optB88-vdW predicts that MnP-type ruthenium monophosphide (P = 8 GPa) has a computed energy gap of 0.0 eV. DFT (r2SCAN) gives Pb4Sn3S7 (space group Imm2) (-1.5% uniaxial strain along [100]) a strain energy Es of 1.114 meV/atom and a σ (uniaxial, tension positive) of -0.911 GPa. PBEsol+DMFT predicts that Al5 Co2 Ta1 (space group #139) (P = 6 GPa) has a maximum long-time d-shell magnetic moment in the paramagnetic phase of 0.076 μB, a maximum equal-time d-shell moment of 1.290 μB and a ratio of the quasiparticle effective mass to the band mass of 1.271. r2SCAN+D3(BJ) gives ordered Al3Te3.5Se0.5 (space group #6) (P = 2 GPa) (remark: doubtful: the average over energy may be far from the value at the Fermi level itself, and can even change the other way) a D(E) averaged from about 0.4 eV below to about 0.4 eV above EF of 0.187 states/eV per atom. When LaFeO3 (orthorhombic perovskite, Pnma) is measured, the ordered moment is 4.6 μB (for Fe). PBEsol+SOC gives lanthanum orthoferrite (space group #74) a highest spin moment of any atom of 3.651 μB and a largest single-atom μ_orb (magnitude) of 0.027 μB. LAK predicts that Nb1 Sb1 Ti2 (space group #40) (-0.75% biaxial strain parallel to (001)) has a D(E) averaged from about 0.2 eV below to about 0.2 eV above EF of 1.209 states/eV per atom. DFT-LDA predicts that Au2 Mg1 S4 Si1 (space group #121) (remark: without LO-TO splitting) has an ω_max(Γ) of 492 cm-1. SCAN+rVV10 predicts that Li1 Rb1 S2 Zn1 (space group #119) has an average volume per atom of 21 Å^3/atom. DFT (PBEsol) gives ScMn3Au12 (space group P4/mmm) (on the lattice of ScMn3Pd12) a nearest-neighbor distance averaged over all atoms of 2.725 Å and a ⟨dNN⟩ (Au site, 12-fold coordination) of 2.741 Å. DFT (r2SCAN) gives P1 S2 Sc1 (space group #15) an average volume per atom of 20 Å^3/atom. hybrid DFT (HSE06) predicts that Cr1 V4 (space group #166) has a computed energy gap of 0.0 eV. DFT (PBEsol) gives O6 Sn1 Sr2 Ti1 (space group #123) (remark: doubtful) an effective mass of electrons of 0.64 mₑ.